Q: What does r²SCAN+rVV10 give for monoclinic K₂TcI₆ in No. 14?
A: The mean atomic volume is 38.2 Å³/atom.
In experiments on it, the volume is 38.60 Å³/atom (diffraction).

Task: estimate the r²SCAN+rVV10 result for tetragonal Na₂ZnGeO₄ in No. 82.
Answer: mean atomic volume 12.8 Å³/atom
In experiments on Na2ZnGeO4 (Pc), the volume is 13.26 Å³/atom (diffraction).

Task: estimate the rev-vdW-DF2 result for monoclinic IrSeI in No. 12.
Answer: mean atomic volume 25.1 Å³/atom

Q: What does r²SCAN+U give for orthorhombic Li₃Ni₂Fe₃O₈ in No. 71?
A: The mean atomic volume is 8.8 Å³/atom.

Task: estimate the HSE result for orthorhombic CuGaSe₂ in No. 21.
Answer: mean atomic volume 22.1 Å³/atom
Experimentally, CuGaSe2 (I-42d) has a volume of 21.76 Å³/atom (293 K, diffraction).

Task: estimate the GGA-PBE result for rhombohedral Ca₆La₃C in No. 166.
Answer: mean atomic volume 37.0 Å³/atom

Q: What does r²SCAN+rVV10 give for cubic Cs₂NiVCl₆ in No. 225?
A: The mean atomic volume is 24.4 Å³/atom.

Task: estimate the r²SCAN+rVV10 result for Au2ReCl6 in C2/m.
Answer: mean atomic volume 24.4 Å³/atom

Q: What does GGA-PBE give for Cs3Ag3As2 in R-3m?
A: The mean atomic volume is 34.7 Å³/atom.

Q: What does r²SCAN+D4 give for orthorhombic P₃N₃Br₃F₃ in No. 36?
A: The mean atomic volume is 20.1 Å³/atom.
Experimentally, it has a volume of 21.12 Å³/atom (diffraction).

Q: What does r²SCAN give for orthorhombic V₂O₄·H₂O in No. 42?
A: The mean atomic volume is 11.9 Å³/atom.

Task: estimate the r²SCAN+U result for monoclinic CoCrO₃(PO₄) in No. 4.
Answer: mean atomic volume 13.8 Å³/atom